Compound & Symmetry & System & Functional & Remark & Result & experimental value \\
\hline
HfNbB2 & R-3m & - & DFT-r2SCAN & without LO-TO splitting & top optical phonon 626 cm-1 & - \\
rock-salt PbSe & - & pressure: 4 GPa & DFT-PBE & - & volume 27.9 Å³/atom & PbSe (Fm-3m) at ambient pressure: volume = 28.71 Å³/atom (diffraction) \\
tetragonal Bi$_{2}$LuO$_{4}$I & P4/mmm, #123 & - & DFT-r2SCAN & - & theoretical smallest direct gap 2.301 eV & - \\
RhPtAgAl3 & P4mm & - & PW91 & doubtful: it includes the strain energy of another functional's geometry & energy of formation -0.68 eV/atom & - \\